Task: estimate the PBE result for wurtzite indium monoarsenide (uniaxial [1-100] strain of +2%).
Answer: calculated bandgap energy 0.0 eV
Experimentally, InAs (wurtzite, P63mc) has a band gap of 0.44 eV (nanostructure, 300 K, polarized photocurrent spectroscopy).

Q: What does HSEsol give for ordered In0.5Ga0.5As0.5Sb0.5 (P3m1)?
A: The calculated bandgap energy is 0.4 eV.

Q: What does PBE give for Al1 As3 In2 (Imm2) (with the lattice vectors of In2AlP3)?
A: The calculated bandgap energy is 0.9 eV.

Task: estimate the HSEsol result for As2 In3 N1 (I-4m2).
Answer: calculated bandgap energy 0.0 eV

Q: What does GLLB-SC give for CsAsF6 (R-3)?
A: The calculated bandgap energy is 8.6 eV.

Q: What does PBEsol give for TiNbCu2 (Pmm2) (at 4 GPa)?
A: The calculated bandgap energy is 0.0 eV.

Q: What does HSE06@PBE give for B3 Ga1 N3 P1 (P3m1)?
A: The calculated bandgap energy is 1.0 eV.

Q: What does GW (G0W0@PBE) give for Ge1 O8 Zr3 (Immm)?
A: The calculated bandgap energy is 3.5 eV.

Task: estimate the LDA result for a nanosheet of germanium(II) selenide (+2% in-plane uniaxial strain perpendicular to the shortest lattice vector, other dimensions fixed).
Answer: calculated bandgap energy 0.9 eV

Task: estimate the PBE+D4 result for ordered Cd0.75Mg0.25S (Cmmm).
Answer: calculated bandgap energy 0.2 eV

Task: estimate the BLYP result for Hf1 O9 Pb3 Ti2 (Cmmm) (under an applied pressure of 8 GPa).
Answer: calculated bandgap energy 2.2 eV

Task: estimate the PBEsol result for PdMg2 (Fm-3m).
Answer: calculated bandgap energy 0.0 eV

Task: estimate the LDA result for CuAu-I ordered In0.5Ga0.5As ((001) plane strained biaxially by +1.6%).
Answer: calculated bandgap energy 0.0 eV
Measurements on In0.5Ga0.5As (alloy) find a band gap of 0.8 eV (polycrystal, 100 K, direct, n = 5e16 to 2.5e18 cm-3, photoconductivity).

Q: What does PBE give for CrNbO2S2 (Cmmm)?
A: The calculated bandgap energy is 0.0 eV.

Task: estimate the GW (G0W0@PBE) result for SeS2 (C2) (+2% biaxial strain in the (010) plane).
Answer: calculated bandgap energy 1.9 eV

Task: estimate the GW (G0W0@PBE) result for Cd1 Ge2 O7 Sn1 (C2).
Answer: calculated bandgap energy 3.7 eV